DFT results

Crystal & Symmetry & System & experiment & Theory & E_vac − E_VBM [eV] \\
\hline
Li8PbO6(0001) surface & R-3 & - & - & r2SCAN & 4.3 \\
YAs5O14(001) surface & Pnma & - & - & r2SCAN & 8.1 \\
cubic SrTiO3(110) surface & Pm-3m & - & SrTiO3 (cubic perovskite, Pm-3m): ionisation energy 7.5 eV ((001) face, photoelectron spectroscopy) & r2SCAN & 6.3 \\
InAsSe(100) surface & Pbam & - & - & r²SCAN+rVV10 & 5.5 \\
La4MnOS6(10-10) surface & P6_3mc & - & - & r2SCAN & 5.5 \\
ordered In0.5Al0.5N(010) surface & Pmc2_1 & - & - & r2SCAN & 5.2 \\
CoSnF6 & R-3 & (01-12) surface & - & r2SCAN & 7.5 \\
KAg2SbS4 & I-42m & (001) surface & - & r²SCAN+rVV10 & 5.4 \\
wurtzite-derived Mg2SbN3 & Cmc21 & (100) surface & - & r2SCAN & 5.1 \\
RbInTe2(110) surface & I4/mcm & - & - & r2SCAN & 3.5 \\
ordered ZnSe0.75S0.25(11-20) surface & R3m & - & - & r²SCAN+rVV10 & 6.0 \\
Ca3CdO4(201) surface & Cmmm & - & - & r2SCAN & 4.4 \\
Ag2HgGeO4(100) surface & Fmm2 & - & - & r2SCAN & 6.2 \\
AgInAl4Te8(100) surface & C2 & - & - & r2SCAN & 5.5 \\
Ca3Al3N5(10-1) surface & P-1 & - & - & r2SCAN & 3.3 \\
Na4SnO4(011) surface & P-1 & - & - & r²SCAN+rVV10 & 4.8 \\
CdGeN2 & Pna21 & (100) surface & - & r2SCAN & 5.4 \\
Ra2MgO3(105) surface & Immm & - & - & r²SCAN+rVV10 & 2.9 \\
Ga4SiO8(20-1) surface & C2/m & - & - & r2SCAN & 8.2 \\
AgCu2SbSe4(001) surface & I-42m & - & - & r2SCAN & 5.1 \\
double perovskite Ca3WO6(010) surface & - & - & - & r²SCAN+rVV10 & 6.1 \\
Bi2NiMnO6 & P21/c & (10-1) surface & - & r2SCAN & 5.2 \\
Si2Se(010) surface & Cmcm & - & - & r2SCAN & 4.9 \\
Rb3CuO2 & P21/c & (10-2) surface & - & r2SCAN & 1.4 \\
monoclinic Gd2O3(20-1) surface & - & - & - & r2SCAN & 6.1 \\
BaY2ZnO5(011) surface & Pnma & - & - & r²SCAN+rVV10 & 4.6 \\
Sr(OH)Cl(10-10) surface & P6_3mc & - & - & r²SCAN+rVV10 & 6.4 \\
Na2ZnS2(010) surface & Ibam & - & - & r2SCAN & 5.0 \\
CuInSiS4(100) surface & I-4 & - & - & r2SCAN & 6.1 \\
monoclinic GaAlO3 & C2/m & (100) surface & - & r2SCAN & 7.1 \\
CuAu-ordered GaSb0.5As0.5(112) surface & P-4m2 & - & - & r2SCAN & 4.8 \\
C5N4 & R3c & (11-20) surface & - & r2SCAN & 10.2 \\